DFT results

Q: What does vdW-DF-cx give for Sc2Si (space group P4/nmm, No. 129)?
A: The density of states within about 0.2 eV of the Fermi level is 0.832 states/eV per atom.

Task: estimate the HSE12s result for MgAuCuGa (space group F-43m).
Answer: volume 15.8 Å³ per atom

Q: What does r²SCAN give for MgCdGe2As4 (space group I-4) (at 3 GPa) (remark: without LO-TO splitting)?
A: The highest zone-center phonon frequency is 316 cm⁻¹.

Task: estimate the LDA (VWN) result for VO (space group P4/nmm, No. 129).
Answer: density of states within about 0.2 eV of the Fermi level 0.737 states/eV per atom and mean Fermi velocity 3.531 10⁵ m/s

Q: What does r2SCAN+D3(BJ) give for Sr3Ga3Ge2SbO14 (space group P321) (+3% biaxial strain in the (0001) plane)?
A: The static dielectric constant is 13.6.

Task: estimate the r2SCAN+D3(BJ) result for BS (space group Fmm2, No. 42) (in the BSe lattice) (remark: without LO-TO splitting).
Answer: highest zone-center phonon frequency 975 cm⁻¹
In experiments on unstrained BS (rhombohedral layered r-BS, R-3m), the highest zone-centre phonon is 1041 cm⁻¹ (powder, Raman scattering).

Task: estimate the PET-OMat-S (machine-learned potential) result for ZnAuPt (space group I4mm, No. 107).
Answer: volume 15.8 Å³ per atom

Task: estimate the r2SCAN+D3(BJ) result for Pd3SeS5 (space group P3m1, No. 156) (remark: doubtful).
Answer: density of states within about 0.2 eV of the Fermi level 0.327 states/eV per atom

Task: estimate the PET-OMat-S+D3(BJ) (machine-learned potential) result for 2H-WS2 (space group P63/mmc) (+0.75% uniaxial strain along [11-20]).
Answer: mean lattice thermal conductivity at 300 K 126.0 W/(m K), lattice thermal conductivity across the c axis at 300 K 187.8 W/(m K), lattice thermal conductivity along the c axis at 300 K 2.611 W/(m K) and mean lattice thermal conductivity at 300 K with a single isotope of each element 174.3 W/(m K)
When unstrained WS2 (P63/mmc) is measured, the thermal conductivity is 53 W/(m K) (bilayer), the thermal conductivity is 124 W/(m K) (in the basal plane, 295 K) and the thermal conductivity is 2.9 W/(m K) (along c, 295 K, frequency-domain thermoreflectance).

Q: What does HSE06 give for RbKNaSb (space group F-43m)?
A: The theoretical band gap is 1.27 eV.

Q: What does PBEsol give for Al2GaInN4 (space group R-3m, No. 166) (-1% strain applied along the [0001] axis)?
A: The energy relative to the unstrained cell is 1.569 meV/atom and the uniaxial stress, positive in tension is -5.031 GPa.

Task: estimate the PBEsol result for Ni2Ti2Si (space group Immm, No. 71).
Answer: theoretical band gap 0.00 eV

Q: What does BLYP give for BaZrN2 (space group P4/nmm) (at 16 GPa) (remark: doubtful)?
A: The static dielectric constant is 24.3.

Task: estimate the r²SCAN result for AgBSeS (space group Cc, No. 9).
Answer: formation energy -0.22 eV per atom

Q: What does PBEsol give for AlAuF6 (space group R-3, No. 148) (in the CuAlF6 lattice) (remark: doubtful: a missing or small moment may come from starting with too little spin, or none)?
A: The density of states within about 0.2 eV of the Fermi level is 1.334 states/eV per atom.

Task: estimate the PET-OMat-S (machine-learned potential) result for SnCdAgCuSTe3 (space group P1, No. 1).
Answer: formation energy -0.26 eV per atom

Task: estimate the WC result for AgCNSe (space group Pnnm, No. 58).
Answer: hole mass (harmonic mean over directions) 0.650 m_e

Task: estimate the r²SCAN result for Na3WO3F3 (space group R3) (+1.2% uniaxial strain along [0001]).
Answer: lattice constant a 5.576 Å, lattice constant c 14.77 Å, density 4.481 g/cm³, mean distance to the nearest neighbour 2.027 Å, shortest distance from W to its first shell of neighbours 1.771 Å and longest distance from W to its first shell of neighbours 1.771 Å

Task: estimate the HSE06 result for ordered Cd0.2Hg0.8S (space group I-4, No. 82).
Answer: theoretical band gap 0.76 eV

Q: What does HSE06 give for SnLiKS2 (space group C2/m, No. 12) (external pressure of 3 GPa)?
A: The theoretical band gap is 2.56 eV.

Q: What does SCAN give for MgNi2Si2 (space group I4/mmm)?
A: The density of states within about 0.2 eV of the Fermi level is 0.478 states/eV per atom.

Q: What does PBEsol give for IrCsS2 (space group R3m, No. 160)?
A: The static dielectric constant is 11.8.

Task: estimate the r²SCAN result for Al3Ga4Ba (space group P4/mmm, No. 123).
Answer: resistivity at 300 K 16.3 μΩ cm

Task: estimate the PBEsol result for ZrGe5Ta2C2 (space group I4/mmm, No. 139) (remark: doubtful: the cell and its end members may not have kept one structure).
Answer: energy of mixing from Zr3TaC and Ge3TaC in the Pm-3m structure -121.3 meV/atom

Q: What does r2SCAN+D3(BJ)-ATM give for ordered Mg0.4Zn0.6S (space group I4/mmm, No. 139)?
A: The theoretical band gap is 0.67 eV.

Task: estimate the r2SCANh result for YScO4 (space group Cm) (+1% biaxial strain in the (010) plane).
Answer: theoretical smallest direct gap 5.103 eV

Task: estimate the r²SCAN result for Cu8Co (space group I4/mmm, No. 139).
Answer: volume 11.5 Å³ per atom

Task: estimate the PBEsol result for InGaCdO4 (space group R3m) (on the lattice of InGaZnO4).
Answer: lowest optical phonon at the zone centre (negative if imaginary) 49.36 cm⁻¹

Task: estimate the PET-MAD-S 1.6+D3(BJ) (machine-learned potential) result for rock-salt CdS (space group Fm-3m) (+1% uniaxial strain along [110]).
Answer: volume 19.9 Å³ per atom
As measured, unstrained CdS (F-43m) has a volume of 24.81 Å³/atom (diffraction).

Task: estimate the MVS result for ZnCo3 (space group P-6m2, No. 187).
Answer: density of states within about 0.2 eV of the Fermi level 0.918 states/eV per atom, mean Fermi velocity 2.591 10⁵ m/s, spin polarisation near the Fermi level -71.48 % and largest spin moment on one atom 1.844 μB

Task: estimate the PBEsol result for paramontroseite VO2 (space group Pnma) (-2.4% biaxial strain in the (010) plane).
Answer: net magnetic moment 0.33 μB per atom

Q: What does rev-vdW-DF2 give for TiGeO4 (space group I-4m2) (remark: doubtful)?
A: The mean electron effective mass is 1.02 electron masses.